Formula; Space group; Method; Result; experimental value
rutile cobalt(II) fluoride; -; PBE+U; spin moment of Co 2.62 μB; ordered moment = 2.57 μB (for Co, at a low temperature)
L12 CoPt3; -; revPBE; "spin moment of Co 2.16 μB; spin moment of Pt 0.12 μB"; ordered moment = 1.64 μB (L1_2 ordered, for Co, bulk, chemically ordered, polarized neutron scattering), ordered moment = 0.26 μB (L1_2 ordered, for Pt, bulk, chemically ordered, polarized neutron scattering)
CdI2-type cobalt(II) iodide; -; rev-vdW-DF2; spin moment of Co 1.16 μB; -
CdCl2-type cobalt chloride; -; optB86b-vdW; spin moment of Co 2.48 μB; ordered moment = 3.1 μB (rhombohedral, for Co, neutron diffraction)
cobalt monophosphide (CoP); Pnma, No. 62; HSE06+D3; spin moment of Co 0.38 μB; -
CoBr2; P-3m1; optB88-vdW; spin moment of Co 2.44 μB; ordered moment = 2.8 μB (hexagonal, for Co, neutron diffraction)
intermetallic CoGa3; P42/mnm, No. 136; revTPSS; spin moment of Co 0.00 μB; -
intermetallic Co2VGa; Fm-3m, No. 225; PBEsol; "spin moment of Co 0.91 μB; spin moment of V 0.22 μB"; -
Co2FeGa; Fm-3m; LAK; "spin moment of Co 1.60 μB; spin moment of Fe 3.12 μB"; -
LaCoGe3 (lanthanum cobalt germanide); I4mm, No. 107; r2SCANh; spin moment of Co 0.00 μB; -
cubic potassium cobalt fluoride; -; MS2; spin moment of Co 2.55 μB; ordered moment = 3.3 μB (perovskite, for Co)
linnaeite (tricobalt tetrasulfide); -; PBEsol; spin moment of Co 0.00 μB; -
full-Heusler Co2FeGe; -; AM05; "spin moment of Co 1.31 μB; spin moment of Fe 2.74 μB"; ordered moment = 2.56 μB (for Fe, 5 K, powder neutron diffraction)
calcite-type cobalt carbonate; -; r2SCAN+rVV10; spin moment of Co 2.58 μB; -
L21 Co2MnSi; -; PBEsol; "spin moment of Co 1.08 μB; spin moment of Mn 2.83 μB"; ordered moment = 0.75 μB (Heusler, for Co), ordered moment = 3.57 μB (Heusler, for Mn)
Co2FeSi (cobalt iron silicide); Fm-3m, No. 225; HSE06+D3; "spin moment of Co 1.58 μB; spin moment of Fe 3.28 μB"; ordered moment = 1.2 μB (L2_1 full Heusler, for Co, 300 K, XMCD at L2), ordered moment = 2.6 μB (L2_1 full Heusler, for Fe, 300 K, XMCD at L2)
garnet-type Co3Al2Si3O12; -; PBE; spin moment of Co 2.55 μB; -
B20 CoSi; P213; BEEF-vdW; spin moment of Co 0.00 μB; -
hcp cobalt; P63/mmc, No. 194; HSEsol; spin moment of Co 2.04 μB; ordered moment = 1.71 μB (powder, for Co)
brownmillerite-type Sr2Co2O5; Ima2, No. 46; HSE06+D3; "spin moment of Co 2.92 μB; spin moment of O 0.28 μB"; ordered moment = 3.12 μB (for Co, give or take 0.13, the larger of two, on the octahedral site, at 10 K, by neutron diffraction, on a powder)
C15 ScCo2; -; r2SCAN; spin moment of Co 1.56 μB; -
trirutile cobalt antimonate; -; LAK; spin moment of Co 2.62 μB; ordered moment = 3.3 μB (for Co, give or take 0.2, extrapolated to 0 K, by neutron diffraction)
inverse spinel cobalt gallate; Imma, No. 74; HSE06+D3; spin moment of Co 2.59 μB; -
inverse spinel cobalt ferrite; Imma, No. 74; BEEF-vdW; "spin moment of Co 2.45 μB; spin moment of Fe 3.60 μB"; -